[SCAN] delta-TaN: atomic volume = 10.5 A^3/atom [observed: TaN (P6/mmm): volume 11.28 Å³/atom (diffraction)]
[PET-OMAD-S (machine-learned potential)] CuZr [Cm], +1% biaxial strain in the (001) plane: atomic volume = 17.0 A^3/atom
[rev-vdW-DF2] MnCl2 [C2/m], +2.4% biaxial strain in the (001) plane: atomic volume = 22.9 A^3/atom
[GFN1-xTB (tight binding)] WSSe [P-6m2], P-6m2 order with 30% unlike pairs: atomic volume = 17.9 A^3/atom
[non-SCC DFTB (tight binding)] wurtzite BN, +1.6% biaxial strain in the (10-10) plane: atomic volume = 6.6 A^3/atom [observed: unstrained BN (F-43m): volume 5.91 Å³/atom (diffraction)]
[PET-OMAD-S (machine-learned potential)] GeCSi2O8 [P3], at 15 GPa: atomic volume = 11.7 A^3/atom
[PET-OMat-S (machine-learned potential)] CuBe4P3 [P-6m2], at 1 GPa: atomic volume = 12.7 A^3/atom
[PET-OMat-S (machine-learned potential)] ZrHf4N5 [I4/mmm]: atomic volume = 11.7 A^3/atom
[CHGNet 0.3.0 (machine-learned potential)] SrCeO3 [P3m1], +1.6% biaxial strain in the (0001) plane: atomic volume = 16.0 A^3/atom
[PET-OMat-S (machine-learned potential)] colquiriite LiCaAlF6: atomic volume = 12.1 A^3/atom [observed: volume 11.57 Å³/atom (diffraction)]
[GGA-PBE] Co2NiSi6 [Immm], at 5 GPa: atomic volume = 12.6 A^3/atom
[GGA-PBEsol] Ta3NbO10 [Pm], -2.4% biaxial strain in the (001) plane: atomic volume = 13.5 A^3/atom
[GGA-PBEsol] hexagonal antiperovskite NaBa3N: atomic volume = 41.0 A^3/atom
[GGA-PBE] In2PSb [P-4m2], at 3 GPa: atomic volume = 29.4 A^3/atom
[rev-vdW-DF2] Pb2SeCTe5 [P3m1], at 2 GPa: atomic volume = 27.4 A^3/atom
[GGA-PBE] δ′-Ti2N, +1.5% biaxial strain in the (001) plane: atomic volume = 13.0 A^3/atom [observed: unstrained Ti2N (I41/amd): volume 12.58 Å³/atom (diffraction)]